DFT results

According to DFT (r2SCAN), a vanadium dopant on a titanium site in Al3FeSi2Ti3 in P-62m, no. 189 (16.7% V doping) has an a-axis length of 6.394 angstrom, a unit-cell parameter c of 3.663 angstrom, a mean dopant-site bond length (CN = 11) of 2.746 angstrom and an atomic volume change ΔΩ/Ω0 of -1.828 %.

At the DFT (PBEsol) level, Ir5Mn in P2/m, no. 10 shows an a-axis length of 4.638 angstrom, a unit-cell parameter b of 2.691 angstrom, a unit-cell parameter c of 6.553 angstrom, a density of 20.63 g/cc, a mean distance to the closest neighbouring atom of 2.640 angstrom and a conventional unit cell angle β of 90.28 degrees.

According to DFT (r2SCAN), a silicon dopant on an arsenic site (SiAs) in As2CaK2Mg in P-4m2, no. 115 (1/8 substitution) has an a-axis length of 4.802 angstrom, a unit-cell parameter c of 7.820 angstrom, a mean dopant-site bond length (CN = 4) of 2.882 angstrom and an atomic volume change ΔΩ/Ω0 of 0.724 %.

According to DFT (r2SCAN), a cobalt dopant on a titanium site (CoTi) in Ruddlesden–Popper O7Sr3Ti2 (1/4 substitution) has an a-axis length of 3.874 angstrom, a unit-cell parameter c of 20.24 angstrom, a mean dopant-site bond length (CN = 6) of 1.900 angstrom and an atomic volume change ΔΩ/Ω0 of -2.452 %.

At the DFT (r2SCAN) level, Zn17AgSe18 in R3m shows an a-axis length of 12.02 angstrom and a unit-cell parameter c of 19.79 angstrom.

At the DFT (r2SCAN) level, IrO2 in P42/mnm, no. 136 shows an a-axis length of 4.488 angstrom and a unit-cell parameter c of 3.161 angstrom. In experiments on IrO2 (P42/mnm), a = 4.49, c = 3.14 Å (rutile).

At the DFT (r2SCAN) level, a germanium dopant on a silicon site (GeSi) (site 2 of 3) in Ir3RuSi4Y2 in P-4m2, no. 115 (1/16 substitution) shows an a-axis length of 4.165 angstrom, a unit-cell parameter c of 9.601 angstrom, a mean dopant-site bond length (CN = 4) of 2.456 angstrom and an atomic volume change ΔΩ/Ω0 of 0.392 %.

At the DFT (r2SCAN) level, MgAl2O4 in R3m shows an a-axis length of 5.689 angstrom, a unit-cell parameter c of 14.06 angstrom, a density of 3.598 g/cc, a mean distance to the closest neighbouring atom of 1.862 angstrom and an average distance from Al to its 4 nearest neighbors of 1.878 angstrom. Experimentally, MgAl2O4 (Fd-3m) has a density of 3.6 g/cm³.

According to r2SCAN+D3(BJ), As substituting for Bi (site 2 of 2) in Bi2SbSe3 in P-3m1 (1 in 12) has an a-axis length of 4.145 angstrom, a unit-cell parameter c of 23.59 angstrom, a mean dopant-site bond length (CN = 6) of 2.848 angstrom and an atomic volume change ΔΩ/Ω0 of -0.923 %.

At the DFT (r2SCAN) level, Mg4Sc5Al in P4/mmm shows an a-axis length of 3.538 angstrom and a unit-cell parameter c of 17.88 angstrom.

According to DFT (r2SCAN), TiSiC2 in P3m1 has an a-axis length of 3.237 angstrom, a unit-cell parameter c of 5.143 angstrom, a density of 3.557 g/cc, a mean distance to the closest neighbouring atom of 1.916 angstrom and a min. internuclear distance of 1.876 angstrom.

According to DFT (r2SCAN), an iron dopant on a ruthenium site (FeRu) in F6PdRu in R-3, no. 148 (1/4 substitution) has an a-axis length of 5.041 angstrom, a unit-cell parameter c of 14.21 angstrom, a mean dopant-site bond length (CN = 6) of 1.927 angstrom and an atomic volume change ΔΩ/Ω0 of 0.574 %.

According to DFT (r2SCAN), a hydrogen dopant on a fluorine site (HF) in BaCF2O3Zn in P63/m, no. 176 (1/12 substitution) has an a-axis length of 4.865 angstrom, a unit-cell parameter c of 9.748 angstrom, a mean shortest interatomic distance from the doping site of 1.628 angstrom and an atomic volume change ΔΩ/Ω0 of -0.146 %.

According to r2SCAN+D3(BJ), a tellurium dopant on a selenium site (TeSe) in HfS2Se2Ta in P-3m1, no. 164 (1/8 substitution) has an a-axis length of 3.569 angstrom, a unit-cell parameter c of 12.26 angstrom, a mean dopant-site bond length (CN = 3) of 2.794 angstrom and an atomic volume change ΔΩ/Ω0 of 1.629 %.

At the DFT (r2SCAN) level, C3Hf2NV2 in C2/m, no. 12 shows an a-axis length of 5.442 angstrom, a unit-cell parameter b of 3.138 angstrom, a unit-cell parameter c of 10.03 angstrom, a density of 10.04 g/cc, a mean distance to the closest neighbouring atom of 2.170 angstrom and an average distance from Hf to its 6 nearest neighbors of 2.244 angstrom.

According to DFT (r2SCAN), La2Cu9Mn3P7 in P-6 (remark: not the ground state) has an a-axis length of 9.614 angstrom and a unit-cell parameter c of 3.902 angstrom. In the lab, La2Cu9Mn3P7 (P-6) shows a = 9.644, c = 3.903 Å (single crystal, 173 K, single-crystal X-ray diffraction).

According to DFT (r2SCAN), a lutetium dopant on an yttrium site (LuY) (17-fold site) in Si3Y in I4/mmm, no. 139 (1/8 substitution) has an a-axis length of 7.201 angstrom, a unit-cell parameter c of 10.82 angstrom, a mean dopant-site bond length (CN = 17) of 3.259 angstrom and an atomic volume change ΔΩ/Ω0 of -0.682 %.

According to DFT (r2SCAN), ZrTiN in C2/m has an a-axis length of 11.34 angstrom, a unit-cell parameter b of 3.148 angstrom, a unit-cell parameter c of 5.417 angstrom, a density of 5.885 g/cc, a mean distance to the closest neighbouring atom of 2.136 angstrom and a conventional unit cell angle β of 116.7 degrees.

At the DFT (r2SCAN) level, Mg2Pt3Al in Cmmm shows an a-axis length of 4.131 angstrom, a unit-cell parameter b of 12.39 angstrom and a unit-cell parameter c of 7.057 angstrom.

At the DFT (r2SCAN) level, B-type O3Sc2 in C2/m, no. 12 shows an a-axis length of 13.28 angstrom, a unit-cell parameter b of 3.203 angstrom and a unit-cell parameter c of 8.020 angstrom.

At the DFT (r2SCAN) level, Al4NiPtRu2 in P4/mmm, no. 123 shows an a-axis length of 3.011 angstrom, a unit-cell parameter c of 11.59 angstrom, a density of 8.907 g/cc, a mean distance to the closest neighbouring atom of 2.560 angstrom and a min. internuclear distance of 2.541 angstrom.

At the r2SCAN+rVV10 level, ordered W0.5Mo0.5Se1.5Te0.5 in P-6m2, no. 187 shows an a-axis length of 3.356 angstrom and a unit-cell parameter c of 26.84 angstrom.

At the DFT (r2SCAN) level, HfPtSi2 in Pmn21, no. 31 shows an a-axis length of 4.057 angstrom, a unit-cell parameter b of 5.765 angstrom, a unit-cell parameter c of 5.257 angstrom, a density of 11.61 g/cc, a mean distance to the closest neighbouring atom of 2.580 angstrom and a min. internuclear distance of 2.523 angstrom.

At the DFT (r2SCAN) level, Al9Mo2Ni in P1, no. 1 shows an a-axis length of 4.869 angstrom, a unit-cell parameter b of 4.869 angstrom and a unit-cell parameter c of 9.058 angstrom.